Simulation summary

ZnYCsTe3 in Cmcm, no. 63 by GGA-PBE → shear modulus (Hill average) 9.53 GPa, Young's modulus (Hill average) 24.25 GPa, Poisson's ratio (Hill average) 0.272, longitudinal speed of sound in a polycrystal 2.484 km/s, transverse speed of sound in a polycrystal 1.391 km/s, elastic Debye temperature 137.6 K
ZrTiCN in P4mm, no. 99 by SevenNet-0 (machine-learned potential) → shear modulus (Hill average) 130.7 GPa, Young's modulus (Hill average) 332.0 GPa, elastic constant C11 419.1 GPa, elastic constant C12 212.5 GPa, elastic constant C13 115.8 GPa, elastic constant C33 447.3 GPa [measured: ZrTiCN (alloy, Fm-3m): Young's modulus 430 GPa (sound velocity)]
ordered Sn2Si0.5Ge0.5N4 in Pm, no. 6 by MACE-MPA-0 (machine-learned potential) → shear modulus (Hill average) 38.58 GPa, Young's modulus (Hill average) 106.0 GPa, Poisson's ratio (Hill average) 0.373, Vickers hardness (empirical estimate) 5.826 GPa
Pb4Te3S in Pm-3m by GGA-PBEsol → shear modulus (Hill average) 27.64 GPa, Young's modulus (Hill average) 69.51 GPa, Poisson's ratio (Hill average) 0.257, longitudinal speed of sound in a polycrystal 3.249 km/s, transverse speed of sound in a polycrystal 1.857 km/s, elastic Debye temperature 193.1 K
Ta5WC6 in Cmmm by PET-OMAD-S (machine-learned potential) → shear modulus (Hill average) 151.7 GPa, Young's modulus (Hill average) 392.3 GPa
cubic SZO by LDA+U → shear modulus (Hill average) 98.80 GPa, Young's modulus (Hill average) 249.8 GPa, elastic constant C11 371.6 GPa, elastic constant C12 78.73 GPa, elastic constant C44 75.54 GPa, Poisson's ratio (Hill average) 0.264 [measured: SrZrO3 (Pnma): Poisson's ratio 0.25; SrZrO3 (perovskite, Pnma): Young's modulus 170 GPa]
BiSbTe3 in P2/m, no. 10 by PET-MAD-S 1.6+D3(BJ) (machine-learned potential) → shear modulus (Hill average) 15.71 GPa, Young's modulus (Hill average) 39.75 GPa, Poisson's ratio (Hill average) 0.265
WGeSi in Ibam, no. 72 by MACE-MPA-0 (machine-learned potential) → shear modulus (Hill average) 163.6 GPa, Young's modulus (Hill average) 398.1 GPa, Poisson's ratio (Hill average) 0.217, longitudinal speed of sound in a polycrystal 6.428 km/s, transverse speed of sound in a polycrystal 3.866 km/s, elastic Debye temperature 523.4 K
SnTiS4 in Imma, no. 74 by PET-OMat-S+D3(BJ) (machine-learned potential) → shear modulus (Hill average) 28.41 GPa, Young's modulus (Hill average) 70.69 GPa, Poisson's ratio (Hill average) 0.244, longitudinal speed of sound in a polycrystal 4.651 km/s, transverse speed of sound in a polycrystal 2.706 km/s, elastic Debye temperature 323.8 K
SnTiMgO5 in Cmc21, no. 36 by SevenNet-l3i5 (machine-learned potential) → shear modulus (Hill average) 59.62 GPa, Young's modulus (Hill average) 156.9 GPa, highest zone-centre vibration of the computed cell 719.6 cm⁻¹, energy of mixing from MgTi2O5 and MgSn2O5 in the Cmcm structure 30.32 meV/atom, Poisson's ratio (Hill average) 0.316, longitudinal speed of sound in a polycrystal 7.047 km/s
ordered In0.8Ga0.2As0.4Sb0.6 in R3m, no. 160 by MACE-MPA-0 (machine-learned potential) → shear modulus (Hill average) 19.45 GPa, Young's modulus (Hill average) 51.07 GPa, elastic constant C11 77.41 GPa, elastic constant C12 32.14 GPa, elastic constant C13 26.60 GPa, elastic constant C33 83.82 GPa
PtFeLaSi2 in I-4m2, no. 119 by MACE-MPA-0 (machine-learned potential) → shear modulus (Hill average) 68.48 GPa, Young's modulus (Hill average) 170.8 GPa, elastic constant C11 216.5 GPa, elastic constant C12 58.62 GPa, elastic constant C13 80.01 GPa, elastic constant C33 149.4 GPa
ordered Ta0.75Nb0.25 in Fm-3m, no. 225 by PET-OMAD-S (machine-learned potential) → shear modulus (Hill average) 22.97 GPa, Young's modulus (Hill average) 65.93 GPa, highest zone-centre vibration of the computed cell 183.2 cm⁻¹, energy of mixing from Ta and Nb in the Im-3m structure 3.872 meV/atom
GeSb2Se2Te2 in R3m, no. 160 by rVV10 → shear modulus (Hill average) 21.41 GPa, Young's modulus (Hill average) 53.89 GPa, elastic constant C11 76.95 GPa, elastic constant C12 23.83 GPa, elastic constant C13 24.90 GPa
HfZn2O4 in Fd-3m, no. 227 by GGA-PBEsol → shear modulus (Hill average) 47.44 GPa, Young's modulus (Hill average) 130.4 GPa, elastic constant C11 208.4 GPa, elastic constant C12 154.6 GPa, elastic constant C44 69.35 GPa, highest zone-centre vibration of the computed cell 759.7 cm⁻¹
ordered CdS0.8Te0.2 in R3m, no. 160 by Stillinger-Weber (force field) → shear modulus (Hill average) 34.67 GPa, Young's modulus (Hill average) 86.72 GPa, elastic constant C11 106.9 GPa, elastic constant C12 35.27 GPa, elastic constant C13 31.74 GPa, elastic constant C33 110.3 GPa